First-principles data

PbHgO2 (R-3m)
functional: DFT-r2SCAN
lowest optical phonon at the zone centre (negative if imaginary): 39.18 cm⁻¹

hcp Sc (P63/mmc), at 4 GPa
functional: DFT (LDA)
density of states within about 0.2 eV of the Fermi level: 1.750 states/eV per atom
mean Fermi velocity: 2.750 10⁵ m/s

tetragonal CaAl₂Se₄ (I4̄)
functional: PET-OMAD-S+D3(BJ) (machine-learned potential)
formation energy: -1.11 eV/atom

rhombohedral NaHF₂ (R3̄m)
functional: GW (G₀W₀@PBE)
calculated band gap: 11.49 eV

c-BN, -4.5% (001) biaxial strain
functional: DFT-PBEsol
lowest optical phonon at the zone centre (negative if imaginary): 1117 cm⁻¹

CrB-type CaSi (Cmcm)
functional: DFT-PBE
volume: 23.7 Å³/atom
measured: volume 24.22 Å³/atom (diffraction)

InN
functional: SevenNet-0 (machine-learned potential)
volume: 16.1 Å³/atom
measured: volume 15.39 Å³/atom (diffraction)

trigonal In₂AlN₃ (P3̄m1)
functional: PET-OMAD-S (machine-learned potential)
shear modulus (Hill average): 115.0 GPa
Young's modulus (Hill average): 286.6 GPa
elastic constant C11: 349.2 GPa
elastic constant C12: 131.4 GPa
elastic constant C13: 80.98 GPa
elastic constant C33: 410.4 GPa

LuNi2Ge2 (I4/mmm)
functional: DFT (LDA)
remark: doubtful: it includes the strain energy of another functional's geometry
formation energy: -0.69 eV/atom

3C-SiC (F-43m), +1.5% biaxial strain in the (110) plane
functional: DFT (LDA)
volume: 10.3 Å³/atom
measured: unstrained SiC (F-43m): volume 10.35 Å³/atom (diffraction)

GaAs, [110] axis strained uniaxially by -1.2%
functional: GFN1-xTB (tight binding)
energy relative to the unstrained cell: 0.831 meV/atom
uniaxial stress, positive in tension: -0.950 GPa

delafossite AgInO₂ (R3̄m), +1.5% (0001) biaxial strain
functional: CHGNet 0.3.0 (machine-learned potential)
volume: 15.8 Å³/atom
measured: unstrained AgInO2 (R-3m): volume 14.63 Å³/atom (diffraction)

CuAu-ordered Ga₀.₅Al₀.₅N
functional: LAK
hole mass (harmonic mean over directions): 0.561 m_e

tetragonal HfTaNb₂C₄ (I4̄m2)
functional: DFT-r2SCAN
formation energy: -0.83 eV/atom

Al, at 9 GPa
functional: DFT-r2SCAN
calculated band gap: 0.00 eV
measured: Al (Fm-3m) at ambient pressure: band gap 0 eV (a metal, no gap)

trigonal IrRhCu₂ (P3m1)
functional: DFT-r2SCAN
bulk modulus: 230 GPa

trigonal YAlN₂ (P3m1), +3% (0001) biaxial strain
functional: DFT-PBEsol
strain normal to the (0001) plane: -3.650 %

CsCl-type LaCd (Pm-3m)
functional: DFT (LDA)
density of states within about 0.2 eV of the Fermi level: 1.259 states/eV per atom
mean Fermi velocity: 3.563 10⁵ m/s

tetragonal TaTiNbN₃ (I4mm)
functional: MACE-MPA-0 (machine-learned potential)
formation energy: -1.24 eV/atom

antifluorite Li₂O, at 6 GPa
functional: DFT-PBEsol
remark: without LO-TO splitting
highest zone-center phonon frequency: 575 cm-1
measured: Li2O (antifluorite, Fm-3m) at ambient pressure: highest zone-centre phonon 520 cm⁻¹ (powder, Raman spectroscopy)

tetragonal ordered W₀.₂₅Mo₀.₇₅ (P4/mmm)
functional: LAK
mean Fermi velocity: 5.124 10⁵ m/s

cubic Mg₄Ag₃AuSb₄ (P4̄3m)
functional: PET-OMAD-S (machine-learned potential)
formation energy: -0.29 eV/atom

tetragonal ordered Zr₀.₅Hf₀.₅O₂ (I4₁/a)
functional: PET-OMAD-S (machine-learned potential)
bulk modulus: 182 GPa

LiPt (P-6m2)
functional: DFT-PBEsol
mean Fermi velocity: 8.645 10⁵ m/s
Drude plasma energy (mean over directions): 6.833 eV
Drude plasma energy (in the basal plane): 8.000 eV
Drude plasma energy (along c): 3.473 eV
resistivity times mean free path, ρλ (mean over directions): 9.715 10⁻¹⁶ Ω m²
resistivity times mean free path, ρλ (in the basal plane): 7.284 10⁻¹⁶ Ω m²